Computed values

TiOF2 (titanyl fluoride) (No. 123) by r2SCAN meta-GGA -> average volume per atom 14.0 Å3/atom
NaNbWO6 (sodium niobium tungsten oxide) (No. 1) by r2SCAN meta-GGA -> average volume per atom 12.8 Å3/atom
WZn7 intermetallic (No. 225) by r2SCAN meta-GGA -> average volume per atom 14.3 Å3/atom
CaYPt2 intermetallic (No. 225) by r2SCAN meta-GGA -> average volume per atom 20.8 Å3/atom
Rh2ZnIn intermetallic (No. 225) by r2SCAN meta-GGA -> average volume per atom 14.9 Å3/atom
Tl5Se4 (thallium selenide) (No. 164) by r2SCAN meta-GGA -> average volume per atom 29.1 Å3/atom
RbBe2F5 (rubidium beryllium fluoride) (No. 155) by r2SCAN meta-GGA -> average volume per atom 14.9 Å3/atom; vs experiment: RbBe2F5 (P1): volume 14.31 Å³/atom (diffraction)
Lu2ZrH2O4 (No. 139) by r2SCAN meta-GGA -> average volume per atom 11.7 Å3/atom
Li2Pt2B (lithium platinum boride) (No. 127) by DFT (PBEsol) -> average volume per atom 13.4 Å3/atom
SrAl2Si2O8 (C2/c) by r2SCAN+rVV10 -> average volume per atom 13.4 Å3/atom
LuPd2Si2 (lutetium palladium silicide) (No. 139) by r2SCAN meta-GGA -> average volume per atom 16.5 Å3/atom
CsZnAlF6 (cesium zinc aluminum fluoride) (No. 74) by r2SCAN meta-GGA -> average volume per atom 14.4 Å3/atom
CaPbTi2O6 (calcium lead titanium oxide) (No. 146) by r2SCAN meta-GGA -> average volume per atom 11.9 Å3/atom
Ba2PdThO6 (Fm-3m) by HSE06 hybrid DFT -> average volume per atom 15.2 Å3/atom
Pt2InSb (platinum indium antimonide) (No. 51) by r2SCAN meta-GGA -> average volume per atom 20.4 Å3/atom
LaTe2 (lanthanum ditelluride) (No. 129) by r2SCAN meta-GGA -> average volume per atom 32.3 Å3/atom; vs experiment: volume 31.74 Å³/atom (diffraction)